Zr3SSe2Te3, sheet by DFT-PBEsol (remark: doubtful) → density of states N(E) averaged over approximately E_F ± 0.2 eV 0.250 states/eV per atom
SnPb4Se5 (space group I4/mmm), biaxially strained by -1% in the (001) plane by hybrid DFT (HSE06) → calculated band-gap energy 0.38 eV
LiKH2Te2 (space group Pm), +1.6% [001] uniaxial strain, lateral dimensions fixed by optB88-vdW → electron band mass 0.51 m0
Ge3Si2C (space group Imm2), external pressure of 10 GPa by DFT-PBEsol → unit-cell parameter a 3.510 Å, b 3.603 Å, cell length c 15.36 Å, mass density 4.891 g/cm3, mean NN distance 2.139 Å, minimum first-shell distance around Si 1.973 Å
B6As5N (space group P31m) by GFN1-xTB (tight binding) → Debye temperature derived from elastic moduli 765.7 K
VFeBa2O6 (space group P4/mmm) by DFT-PBE → density of states N(E) averaged over approximately E_F ± 0.2 eV 0.251 states/eV per atom, spin polarization around the Fermi energy -40.43 %, largest on-site spin moment 3.266 μ_B
double perovskite InCs2SbBr6, biaxially strained by -3% in the (111) plane by hybrid DFT (HSE06) → calculated band-gap energy 0.15 eV
B1 zirconium nitride by DFT-PBEsol → V/N 11.8 Å^3/atom [expt.: volume = 11.99 Å³/atom (diffraction)]
rock-salt zinc sulphide (space group Fm-3m) by rev-vdW-DF2 → mass density 4.939 g/cm3, mean NN distance 2.540 Å, unit-cell parameter a 5.079 Å, mean distance between the zinc site and the 3 closest atoms 2.540 Å [expt.: ZnS (phase not stated): density = 4.102 g/cm³]
TaZrC2 (space group R-3m) by DFT-PBEsol → mass density 10.43 g/cm3, mean NN distance 2.259 Å, unit-cell parameter a 3.216 Å, cell length c 31.59 Å, mean distance between the zirconium site and the 6 closest atoms 2.315 Å
MoN (molybdenum mononitride) (space group F-43m) by DFT-PBEsol → density of states N(E) averaged over approximately E_F ± 0.2 eV 1.038 states/eV per atom, Fermi velocity averaged over the Fermi surface 3.828 10⁵ m/s, E − E(P63mc) 422.9 meV atom⁻¹
Al2AsSb (space group R3m) by DFT (r2SCAN) → hole effective mass (harmonic mean over directions) 0.217 m0
GaAlN2 (space group P3m1), P3m1 order with 17% unlike pairs by rSCAN (remark: doubtful: it includes the strain energy of another functional's geometry) → ΔE relative to the P3m1 ordered structure (33% unlike pairs) -0.086 meV atom⁻¹
L11 NiCu (space group R-3m), at 4.5 GPa by DFT-PBEsol → volume change -2.105 %
Al4P2AsSb (space group Pmm2), +1% uniaxial strain along [010] by DFT-PBEsol → lowest optical-branch frequency at the BZ center (negative for an imaginary mode) 68.34 1/cm
C, sheet, +2.25% uniaxial strain in its plane, at right angles to a shortest lattice vector by SCC-DFTB+LJ (tight binding) → E_strain 15.93 meV atom⁻¹, uniaxial membrane stress (negative in compression) 8.470 N/m
FeSrCO2 (space group P4/mmm) by CHGNet 0.3.0 (machine-learned potential) (remark: without LO-TO splitting) → top zone-centre optical mode 457 1/cm
NbWP2Br2 (space group P-6m2), biaxially strained by -1.6% in the (0001) plane by rev-vdW-DF2 → V/N 18.9 Å^3/atom
Al2PAs (space group Cm) by DFT-PBE → unit-cell parameter a 6.883 Å, b 11.93 Å, cell length c 6.882 Å, mass density 2.989 g/cm3, mean NN distance 2.411 Å, β (conventional cell) 109.4 deg
Na4SSe (space group P4/mmm), biaxially strained by -2% in the (001) plane by r2SCAN+D3(BJ) → electron band mass 0.29 m0
Fe2Ni (space group Fm-3m) by DFT-PBEsol → density of states N(E) averaged over approximately E_F ± 0.2 eV 1.102 states/eV per atom, Fermi velocity averaged over the Fermi surface 2.665 10⁵ m/s, spin polarization around the Fermi energy -74.15 %, largest on-site spin moment 2.759 μ_B, single-crystal elastic constant C11 180.3 GPa, single-crystal elastic constant C12 140.8 GPa
Fe2PtNi5 (space group P4/mmm) by SevenNet-l3i5 (machine-learned potential) → Voigt–Reuss–Hill shear modulus 68.92 GPa, VRH-averaged elastic modulus E 183.3 GPa, single-crystal elastic constant C11 279.8 GPa, single-crystal elastic constant C12 95.60 GPa, single-crystal elastic constant C13 153.4 GPa, single-crystal elastic constant C33 261.1 GPa
AlGaIn4As6 (space group P3m1) by PET-OMAD-S (machine-learned potential) → single-crystal elastic constant C44 23.55 GPa, Poisson's ratio (Voigt–Reuss–Hill average) 0.291, Vickers hardness (empirical model) 4.117 GPa, polycrystalline P-wave velocity 4.191 km/s, polycrystalline transverse sound velocity 2.275 km/s, Debye temperature derived from elastic moduli 253.8 K
Ga2TeSe (space group R3m) by PET-OMat-S+D3(BJ) (machine-learned potential) → Voigt–Reuss–Hill shear modulus 16.76 GPa, VRH-averaged elastic modulus E 42.16 GPa, single-crystal elastic constant C11 78.12 GPa, single-crystal elastic constant C12 21.72 GPa, single-crystal elastic constant C13 11.50 GPa, single-crystal elastic constant C33 36.44 GPa